Calculated properties

[PBE0@PBE] RbKAs₂F₁₂ in P1̄, Ge on the As site (Ge_As), 1 in 4: calculated widest band gap in the vicinity of the Fermi level = 6.848 eV, calculated highest occupied to lowest unoccupied eigenvalue gap = 1.560 eV, net μ_spin per cell = 0.988 μ_B, maximum atom-resolved spin moment = 0.116 μ_B
[PBE] Cu3Au-type HfIr₃, Pt on the Ir site (Pt_Ir), 1 in 24: substitutional energy = -0.42 eV
[PBE+D3] In₂AlSb₂As in P3m1 (remark: doubtful: it includes the strain energy of another functional's geometry): ΔH_f = -0.17 eV/atom
[MACE-MPA-0 (machine-learned potential)] SbNbS₄ in P6̄m2, Hf on the Nb site (Hf_Nb), 1 in 4 (remark: doubtful: it includes the strain energy of another functional's geometry): substitutional energy = -1.36 eV
[r²SCAN] Ca₃SiN in Pm3̄m: V/N = 21.9 Å³ per atom
[PBE] HfZrRu2Sb2 in R3m, (11-20) surface, 8.8 Å film: DOS near E_F (about ±0.2 eV) = 0.827 states/eV per atom
[MS2] ZrTiSi₂ in Pmn2₁: DOS near E_F (about ±0.4 eV) = 0.350 states/eV per atom
[PBE] (112̄0)-oriented CuGa₂SiN₄ surface in P6̄m2, 8.0 Å film: DOS near E_F (about ±0.2 eV) = 0.210 states/eV per atom
[PET-OMAD-S (machine-learned potential)] Ga₄AlP₅ in I4̄: bulk elastic modulus = 79 GPa
[PBE] (010)-oriented TiNb₂CN₂ surface in Imm2, 4.3 Å film: calculated electronic band gap = 0.00 eV
[MACE-MPA-0 (machine-learned potential)] Ga₃AlAs₃Sb in Cm: Voigt–Reuss–Hill shear modulus = 28.94 GPa, VRH Young's modulus = 74.59 GPa, Poisson's ratio ν_H in the Hill approximation = 0.289, empirical-model Hv = 4.370 GPa, longitudinal sound velocity v_l (polycrystalline) = 4.489 km/s, v_t (polycrystal) = 2.447 km/s
[HSE06@PBE] CdBiO₂Cl in P2₁/m, two-dimensional (2D) nanosheet, 2 layers: calculated min. direct gap = 4.108 eV
[PBE] Ga₂AlPAs₂ in I4̄m2, neutral Ga vacancy (V_Ga), under +2% of biaxial strain in the (001) plane (on the ordered crystal's own axes), 30-atom cell: mean outward displacement of first-shell atoms from the defect site = -0.092 angstrom, maximum host-atom displacement = 0.163 angstrom
[r²SCAN] (112̄0)-oriented Ti₂Co₃Al₃ surface in R3m, 5.5 Å film (remark: doubtful): calculated electronic band gap = 0.00 eV
[GLLB-SC] tantalum pentoxide (Ta₂O₅) in Cmmm, (010)-oriented surface, 13.0 Å film: calculated min. direct gap = 3.757 eV [expt.: bulk Ta2O5 (Amm2): band gap 4.0 eV (powder, diffuse reflectance)]
[PET-OMat-S (machine-learned potential)] TiSnS4 in Imma, Bi substituting for Sn, 1 in 6: substitutional energy = 0.68 eV